Computed values

Within PET-OMAD-S (machine-learned potential), rhombohedral lanthanum aluminate (at 3 GPa) is found to have a volume of 11 Å³/atom. In experiments on LaAlO3 (R-3c) at ambient pressure, the volume is 10.85 Å³/atom (diffraction).